Simulation summary

| formula | space group | theory | formation energy [eV/atom] | measured |
|---|---|---|---|---|
| cubic Lu₂Ge₂O₇ | - | hybrid DFT (HSE06) | -2.68 | - |
| BaTiS₃ | R3̄m | DFT (r2SCAN) | -1.94 | - |
| CsUSbO₆ | Imma | DFT (r2SCAN) | -2.49 | - |
| HfS3 | P63/mmc | r2SCAN+rVV10 | -0.71 | - |
| LiH₃F₃(PF₆) | R3 | DFT (r2SCAN) | -2.36 | - |
| CeAl₂ | Fd3̄m | DFT (r2SCAN) | -0.52 | formation enthalpy -150 kJ/mol (give or take 0.021, at 300 K, by direct isoperibol calorimetry) |
| Pb₃BrF₅ | P2₁/m | DFT (PBE) | -2.11 | - |
| CuFeVO₅ | C2/c | DFT (r2SCAN) | -1.77 | - |
| GdCu | Pm-3m | DFT (PBE) | -0.22 | - |
| BaGa₂O₄ | I4̄ | DFT (r2SCAN) | -2.38 | - |
| ThMnCoGe₂ | I4̄m2 | DFT (r2SCAN) | -0.54 | - |
| Cs₂Zn₃TeS₃ | C2 | HSEsol | -1.04 | - |
| Lu₃Cd | P6₃/mmc | DFT (r2SCAN) | -0.10 | - |
| Ti₂RhSi₂ | P4/mbm | DFT (r2SCAN) | -0.93 | - |
| MgAu₂O₄ | I4₁/a | r2SCAN+rVV10 | -1.01 | - |
| WOBr₃ | C2/m | r2SCAN+U+rVV10 | -1.02 | WOBr3 (phase not stated): formation enthalpy -527 kJ/mol (single crystal) |